PBEsol gives trigonal AlScN2 (No. 156) (biaxial ε∥ = -3%, (0001) plane) a bulk modulus B of 185 GPa. PBEsol gives tetragonal NbTaN (No. 129) a bulk modulus B of 272 GPa. PBEsol predicts that trigonal B2NP (No. 156) has a bulk modulus B of 221 GPa. Measurements on ScSb (Fm-3m) find a bulk modulus of 58 GPa (powder, synchrotron X-ray diffraction under pressure). AM05 gives rock-salt ScSb (No. 225) a bulk modulus B of 72 GPa. r²SCAN gives trigonal WTaGe (No. 156) a bulk modulus B of 180 GPa. When LaP (Fm-3m) is measured, the bulk modulus is 67 GPa. PET-OMAD-S (machine-learned potential) gives rock-salt LaP (Fm-3m) a bulk modulus B of 65 GPa. PET-OMAD-S (machine-learned potential) gives cubic TiY3N4 (No. 221) a bulk modulus B of 170 GPa. LDA gives rhombohedral MgHgS2 (No. 160) a bulk modulus B of 63 GPa.